Computed values

compound & space group & expt. & method & calculated band gap [eV] \\
\hline
AgRhP2Se6 & P-31c & - & HSE06 & 1.49 \\
4M-yttrium fluoroselenide & - & - & r²SCANh & 3.17 \\
Li2Zn(CO3)2 & P1 & - & HSE06 & 6.33 \\
RbBiF4 & I41md & - & HSE06 & 6.34 \\
lanthanum(III) molybdate & C222 & La2Mo3O12 (crystalline La2Mo3O12 with isolated MoO4 tetrahedra, C2/c): band gap 3.6 eV (powder, diffuse reflectance) & PBE & 3.71 \\
Ca2ZnAs2 & Cmc21 & - & HSE06 & 1.59 \\
orthorhombic EuHfO3 & - & - & HSE06 & 2.42 \\
Be6B2O9 & P21 & - & r2SCAN & 8.07 \\